{"compound": "CrTe2", "space_group": "Pa-3", "system": "spins alternating (001) planes", "method": "revPBE", "net magnetization [μ_B/atom]": 0.00, "experimental value": "CrTe2 (P-3m1): saturation moment per atom = 0.7 μB (magnetisation)"}
{"compound": "Ga2Co3Mn3", "space_group": "R-3m", "method": "MACE-MPA-0 (machine-learned potential)", "Hill shear modulus [GPa]": 48.68, "Young's modulus (Voigt–Reuss–Hill average) [GPa]": 129.6, "stiffness matrix element C11 [GPa]": 248.9, "stiffness matrix element C12 [GPa]": 95.93, "stiffness matrix element C13 [GPa]": 54.68, "stiffness matrix element C33 [GPa]": 247.7}
{"compound": "GeScSbS4", "space_group": "I-4m2", "method": "PET-OMat-S (machine-learned potential)", "heat of formation [eV/atom]": -0.72}
{"compound": "SiBr4", "space_group": "P21/c", "system": "-1.5% uniaxial strain along [001]", "method": "r2SCAN+D3(BJ)", "volume [Å3/atom]": 33.1, "experimental value": "unstrained SiBr4 (P21/c): volume = 33.91 Å³/atom (147 K, diffraction)"}
{"compound": "ordered Ge0.75Si0.25", "space_group": "Pmn21", "system": "+1.5% uniaxial strain along [001], other dimensions held", "method": "MACE-MPA-0 (machine-learned potential)", "total energy per atom referenced to zero strain [meV per atom]": 2.172, "σ (uniaxial, tension positive) [GPa]": 2.012}
{"compound": "h-BN", "system": "-0.8% uniaxial strain along [1-100]", "method": "rev-vdW-DF2", "mean transverse normal strain [%]": 0.068}
{"compound": "AlW6SiC4", "space_group": "P-6m2", "system": "+2% uniaxial strain along [1-100], other dimensions held", "method": "GGA-PBE", "calculated VBM–CBM gap [eV]": 0.00}
{"compound": "SnHfPb2S6", "space_group": "Pmm2", "method": "PET-OMat-S (machine-learned potential)", "volume [Å3/atom]": 27.4}